Crystal; Symmetry; Case; Functional; Remark; Result; experiment
Hf2Ta3C5; R-3m, #166; biaxial ε_∥ = +1%, (0001) plane; DFT-PBEsol; -; strain normal to the (0001) plane -0.621 %; -
Pb5C2Ge3; I-4m2, #119; -; PET-OMAD-S (machine-learned potential); -; formation energy 0.86 eV per atom; -
Zr4SSe7; -; sheet, +1.5% biaxial strain in its plane; GFN1-xTB (tight binding); -; "energy relative to the unstrained cell 3.718 meV/atom; mean in-plane stress, positive in tension 0.887 N/m"; -
WS2; -; sheet, +1.5% in-plane biaxial strain; PET-MAD-S 1.6 (machine-learned potential); without LO-TO splitting; highest zone-center phonon 411 cm⁻¹; -
Hf2ZrNbO8; Pmm2, #25; biaxial ε_∥ = -2%, (001) plane; DFT-PBE; -; volume 10.9 Å³ per atom; -
Li3Te4SbO12; P1; -; DFT-PBE; -; electron effective mass 1.08 electron masses; -
InAuP2; P-4m2; -; DFT-PBE; -; formation energy 0.06 eV per atom; -
NbP; I4_1md, #109; +1.5% equibiaxial strain in (100), other strain components zero; DFT-PBEsol; without LO-TO splitting; highest zone-center phonon 377 cm⁻¹; unstrained NbP (non-centrosymmetric body-centred tetragonal (NbAs type), I41md): highest zone-centre phonon 389.2 cm⁻¹ (single crystal, 300 K, polarized micro-Raman)
SnSi6C3; Cm, #8; pressurized to 9 GPa; DFT-PBEsol; -; volume 12.9 Å³ per atom; -
Mn3ReO6; P-1, #2; -; PBE+U; -; largest spin moment on one atom 4.600 μB; Mn3ReO6 (P21/c): ordered moment 4.5 μB (for Mn, the largest, on the perovskite's A sites, at 10 K, by neutron diffraction, on a powder)
AgCu2Al; P3m1; at 5 GPa; DFT-PBEsol; -; change in volume -3.313 %; -
MgCuO2; P3m1, #156; 38% unlike-species pairs, P3m1 ordering; DFT-PBEsol; -; volume 10.9 Å³ per atom; -